DFT results

## SnGe3Si4C8 (R3m, No. 160)
PET-OMat-S (machine-learned potential) results
elastic constant C44: 127.1 GPa
highest zone-centre vibration of the computed cell: 805.6 cm⁻¹
energy of mixing from SnSiC2 and GeSiC2 in the R3m structure: 17.91 meV/atom

## LiInS2 (R3m, No. 160), (11-20) facet, 7.5 Å film
DFT (PBEsol) results
ionization potential: 6.40 eV

## ZnSnO3 (R32), Bi substituting for Zn, 1 in 8
r2SCAN meta-GGA results
lattice constant a: 5.370 Å
lattice constant c: 14.32 Å
mean distance from the doped site to its 6 nearest neighbours: 2.340 Å
change in volume per atom: 4.279 %

## Fe2PtPd (Pmmm, No. 47)
MACE-MPA-0 (machine-learned potential) results
lowest optical phonon at the zone centre (negative if imaginary): 92.89 cm⁻¹

## SnPtS2Se2 (Imm2)
DFT (PBE) results
lattice constant a: 7.410 Å
lattice constant b: 7.622 Å
lattice constant c: 10.50 Å

## KH2P (P21/m, No. 11)
r2SCAN meta-GGA results
hole mass (harmonic mean over directions): 0.767 m_e

## NaNbS2 (P63/mmc, No. 194)
r2SCAN meta-GGA results
lattice constant a: 3.413 Å
lattice constant c: 14.12 Å
experiment: a = 3.366, c = 14.52 Å (diffraction)

## NaBiS2 (R-3m, No. 166), (11-20) facet, 8.1 Å film
PBE+D3(BJ) results
remark: doubtful: it includes the strain energy of another functional's geometry
surface energy: 0.74 J/m²

## rock salt CdO, (001) facet, 4.8 Å film
SevenNet-0 (machine-learned potential) results
surface energy: 0.52 J/m²
experiment: CdO (Fm-3m): mean surface energy 0.5 J/m² (rough surface enthalpy from heat of dissolution of powder, heat of solution calorimetry)

## ScNb (P-6m2, No. 187), (11-20) facet, 6.1 Å film
DFT (PBE) results
work function: 3.15 eV

## W2MoS6 (Cm, No. 8), neutral tungsten on the sulfur site (W_S) (site 2 of 6), 36-atom cell
DFT-LDA results
net spin moment of the cell: 2 μB
largest spin moment on one atom: 1.178 μB

## AlGa3N2As2 (Fmm2)
DFT (PBEsol) results
volume: 16.2 Å³ per atom

## Ga6SeS5, nanosheet
DFT (PBE) results
remark: doubtful
ionization potential: 5.92 eV

## Al2SbAs (P-4m2, No. 115), neutral antimony on the arsenic site (Sb_As), 32-atom cell
DFT (PBEsol) results
computed widest gap near the Fermi level: 0.691 eV
computed gap between filled and empty levels: 0.691 eV

## Sn2GeSiN4 (Pma2, No. 28)
SevenNet-0 (machine-learned potential) results
volume: 13.8 Å³ per atom

## lacunar spinel V4GaS8 (F-43m, No. 216), (001) facet, 14.4 Å film
DFT (PBEsol) results
work function: 5.25 eV

## Mg6AlSn (P-6m2, No. 187)
DFT (PBE) results
remark: doubtful
energy of mixing from Mg3Sn and Mg3Al in the P63/mmc structure: 1.801 meV/atom

## orthorhombic Mo2NiB2, (010) facet, 9.0 Å film
DFT (PBE) results
density of states within about 0.2 eV of the Fermi level: 0.469 states/eV per atom

## YMnSi (P4/nmm, No. 129), (100) facet, 9.7 Å film
r2SCAN meta-GGA results
remark: doubtful
work function: 3.47 eV

## Pt5InSi (P4/mmm, No. 123)
DFT-LDA results
lattice constant a: 3.929 Å
lattice constant c: 7.012 Å

## CuAu-ordered Ga2AsP (P-4m2)
rSCAN results
highest zone-centre vibration of the computed cell: 358.6 cm⁻¹

## α-quartz SiO2 (P3221, No. 154)
PBE+D3(BJ) results
computed band gap: 5.89 eV
experiment: band gap 9.0 eV (quartz, approximate)

## Fe2Co2PtNi (Amm2, No. 38), (010) facet, 5.5 Å film
r2SCAN meta-GGA results
work function: 4.59 eV

## FeNi2O4 (Fd-3m, No. 227)
DFT (PBEsol) results
remark: doubtful
density of states within about 0.4 eV of the Fermi level: 0.770 states/eV per atom